Compound, Symmetry, Case, Functional, Remark, Result, expt.
Ba2CuPd5O8, P-4m2, -, DFT-r2SCAN, -, volume 13.2 Å³ per atom, -
YCu2Si2, -, "(100)-oriented film, ~8 Å thick, outermost Cu replaced by Ag", HISS, -, work function 4.41 eV, -
Ni2AuIn, I-4m2, "(100) surface, 5.7 Å film", DFT-HSE06, doubtful: it includes the strain energy of another functional's geometry, surface energy 1.46 J/m², -
RbTeF6, -, "(11-20) film, about 8 Å thick (on the ordered crystal's own axes), with Cl for the outermost F", DFT (LDA), -, calculated band gap 0.00 eV, -
Rb3KCu2P2, Pm, "neutral P vacancy (8-fold site), 32-atom cell", r2SCAN+rVV10, -, net spin moment of the cell 0.997 μB; largest spin moment on one atom 0.049 μB, -
Na5PO4Te, P4/nmm, -, DFT-HSE06, doubtful, hole mass (harmonic mean over directions) 1.540 m_e, -
La2ScTiO6, P21/c, -, MACE-MPA-0 (machine-learned potential), -, shear modulus (Hill average) 62.67 GPa; Young's modulus (Hill average) 165.3 GPa; Poisson's ratio (Hill average) 0.319; longitudinal speed of sound in a polycrystal 6.279 km/s; transverse speed of sound in a polycrystal 3.237 km/s; elastic Debye temperature 459.5 K, -
ZrSnS4, P21/m, "2D sheet, 1 layer thick", HSE06+D3, -, mean distance to the nearest neighbour 2.533 Å; height between the outermost atoms 3.103 Å; lattice constant a 3.648 Å; lattice constant b 12.73 Å, -
CdSn4Se5, -, "(001)-oriented film, parent-cubic {100} orientation, thickness of about 15 Å, with replacement of the outermost selenium by sulfur", DFT-HSE06, doubtful, work function 4.07 eV, -
Sc2InN(10-10) surface, P63/mmc, 5.6 Å slab, DFT-PBEsol, -, calculated band gap 0.00 eV, -
LaRhGa, P-62m, -, r2SCAN+SOC, -, calculated band gap 0.00 eV, -
fct CoPt, -, -, MS-B86bl, -, density of states within about 0.4 eV of the Fermi level 0.864 states/eV per atom; spin polarisation near the Fermi level -52.91 %; largest spin moment on one atom 2.051 μB, "ordered moment = 1.7 μB (for Co, on a powder)"
MgYPt2(110) surface, P4/mmm, 9.8 Å slab, DFT-PBEsol, -, mean distance to the nearest neighbour 2.759 Å; distance between the film's outermost nuclei 7.546 Å; shortest distance between two atoms 2.725 Å, -
CaIn2PbBr6, R3, -, DFT-r2SCAN, -, calculated widest gap near the Fermi level 3.360 eV; calculated gap between filled and empty levels 3.360 eV, -
L21 TaCo2Al, -, -, DFT-PBEsol, -, density of states within about 0.4 eV of the Fermi level 0.553 states/eV per atom; spin polarisation near the Fermi level -5.75 %; largest spin moment on one atom 0.978 μB, ordered moment = 0.75 μB (for Co)
tantalum monoarsenide, I41md, "Cd dopant on a Ta site, doped with 10% cadmium", DFT-r2SCAN, -, lattice constant a 3.470 Å; lattice constant c 11.81 Å; mean distance from the doped site to its 6 nearest neighbours 2.720 Å; change in volume per atom 2.444 %, -
Ru3AuAl4, Pmmm, "Pd dopant on a Ru site (14-fold site), substituted fraction x = 1/12", DFT-HSE06, -, density of states within about 0.4 eV of the Fermi level 0.145 states/eV per atom, -
CdI2-type silicon(IV) sulfide, -, -, HSE06+D3(BJ), -, calculated widest gap near the Fermi level 2.234 eV; calculated gap between filled and empty levels 2.234 eV, -
BiSb3Se8, P1, -, r2SCAN+D3(BJ), doubtful, hole mass (harmonic mean over directions) 0.343 m_e, -
Sc3PdGe3(001) surface, C2/m, 12.3 Å slab, MACE-MPA-0 (machine-learned potential), -, surface energy 1.20 J/m², -
ScRh4Ga3, Pmmm, "neutral C interstitial, 32-site supercell, all Δμ = 0 relative to the elemental phases", r2SCAN-L, doubtful: it includes the strain energy of another functional's geometry, defect formation energy 3.52 eV, -
K2PbHfSe4, P2/m, "neutral Pb vacancy, 32-atom cell, from the pure elements", r2SCAN+rVV10, -, defect formation energy 2.88 eV, -
CsTiSeS2, P-1, -, HSEsol, -, calculated band gap 1.66 eV, -
Ga3NP2(010) surface, Imm2, 10.9 Å slab, DFT-HSE06, -, mean distance to the nearest neighbour 2.097 Å; distance between the film's outermost nuclei 9.545 Å; shortest distance between two atoms 1.931 Å, -